Simulation summary

PBE gives orthorhombic Si5C3Ge2 (Imm2) a longest C bond length in the first coordination shell of 1.929 Å. PBEsol predicts that hexagonal Ni2AsSb (P-6m2) (at p = 4 GPa) has a volume of 15.0 A^3/atom. HSE06 predicts that Cs2MoCdF6 (Fm-3m) has a calculated electronic band gap of 0.00 eV. PET-MAD-S 1.6 (machine-learned potential) predicts that Ga3NPAs (Cm) has a softest optical mode frequency at q = 0 (negative if unstable) of 78.06 1/cm. PBE+D3(BJ) predicts that PbSnP2 (R3m) has a formation energy per atom of 0.13 eV/atom. mBJ gives tetragonal Sr3Zr2HfO9 (P4/mmm) (remark: doubtful) a directionally averaged hole effective mass (harmonic mean) of 1.536 mₑ. GW (G₀W₀@LDA) predicts that orthorhombic GeSiO4 (Cmmm) has a calculated electronic band gap of 5.47 eV. PBE+D3(BJ) predicts that ZnO has a calculated direct gap Eg,dir of 0.766 eV. In experiments on ZnO (P63mc), the band gap is 3.3 eV (adamantine, 300 K). r2SCAN predicts that cubic PbSbO3 (Fm-3m) (remark: doubtful: the gap is so narrow that the bands may be inverted) has a directionally averaged hole effective mass (harmonic mean) of 0.532 mₑ. r2SCAN gives a 2D sheet of Pb2Sn2I7Br (both in-plane lattice constants changed by +4%) an energy relative to the unstrained structure of 11.50 meV per atom and an average in-plane stress (tensile positive) of 0.715 N/m. PBEsol predicts that Al3InN4 (Pm-3m) has a volume of 9.6 A^3/atom. r2SCAN predicts that trigonal CuCdInO3 (P3m1) has a formation energy per atom of -1.11 eV/atom. WC predicts that cubic Tl2MgZnH6 (Fm-3m) (remark: doubtful) has a directionally averaged hole effective mass (harmonic mean) of 0.492 mₑ. PBE gives monoclinic PbCdSnTe3 (Cm) ([100] axis strained uniaxially by +4.5%) a volume of 34.3 A^3/atom. GFN1-xTB (tight binding) predicts that trigonal Ga2AlP3 (P3m1) (under biaxial strain of +1% in the (0001) plane) has an energy relative to the unstrained structure of 1.956 meV per atom and an average in-plane stress (tensile positive) of 1.430 GPa. PBE gives body-centered cubic Au a mean Fermi velocity ⟨vF⟩ of 13.72 10⁵ m/s, a c11 of 135.0 GPa, a c12 of 146.6 GPa and a c44 of 57.77 GPa. PBE predicts that monoclinic NaLiTaNbO6 (C2) (under biaxial strain of +2% in the (100) plane) has a volume of 13.8 A^3/atom. EAM (force field) gives tetragonal CoPd2Ni (P4/mmm) a volume of 13.2 A^3/atom. SevenNet-l3i5 (machine-learned potential) gives rhombohedral In2GaAlO6 (R3) a Voigt–Reuss–Hill shear modulus of 77.76 GPa, an E_Hill of 201.1 GPa, a c11 of 317.3 GPa, a c12 of 143.7 GPa, a c13 of 86.20 GPa and a c33 of 228.6 GPa. PBEsol predicts that Bi2O2Se (I4/mmm) (+1.5% uniaxial strain along [001]) has a calculated direct gap Eg,dir of 1.278 eV. LDA predicts that Na6SbBi (P-6m2) (-1% uniaxial strain along [0001]) has a volume of 27.9 A^3/atom. HSE06 gives tetragonal Hf3TiO8 (P-4m2) a calculated electronic band gap of 3.90 eV. PBEsol+D3 gives a 2D sheet of CdBr2 a softest optical mode frequency at q = 0 (negative if unstable) of 80.79 1/cm. HSE06@PBE gives PbBr2 (Pnma) (+2% uniaxial strain along [100]) a calculated electronic band gap of 3.32 eV. PBE predicts that alpha-Ti (P63/mmc) has an average DOS within approximately ±0.2 eV of the Fermi level of 1.093 states/eV per atom, a mean Fermi velocity ⟨vF⟩ of 2.707 10⁵ m/s, a Voigt–Reuss–Hill shear modulus of 45.61 GPa, an E_Hill of 120.5 GPa, a c11 of 172.3 GPa and a c12 of 85.40 GPa. As measured, Ti (P63/mmc) has a shear modulus of 45 GPa (polycrystal, 298 K, commercial purity, grade 1, typical, torsion), a Young's modulus of 116 GPa (hcp), a C11 of 162 GPa (hcp, single crystal) and a C12 of 90 GPa (experimental value quoted from Landolt-Börnstein). r2SCAN predicts that a 2D sheet of GeCrTe3 has a net magnetization of 0.60 Bohr magnetons per atom. PBE gives HoFe4P2 (P42/mnm) a volume of 12.6 A^3/atom. PET-OMat-S (machine-learned potential) predicts that NbFeSb (F-43m) has an incompressibility of 145 GPa. EAM (force field) gives cubic FeNi2 (Fd-3m) a volume of 11.4 A^3/atom. PBEsol predicts that rhombohedral In3Al2P2As3 (R3m) (in the unit cell of In3Ga2P2As3) has a directionally averaged hole effective mass (harmonic mean) of 0.149 mₑ. PBEsol0 predicts that tetragonal WMoO6 (P4mm) (under biaxial strain of -0.5% in the (001) plane) has a calculated electronic band gap of 1.87 eV. LAK gives rhombohedral YLaAl2O6 (R3) (in the unit cell of YLuAl2O6) a directionally averaged hole effective mass (harmonic mean) of 1.949 mₑ.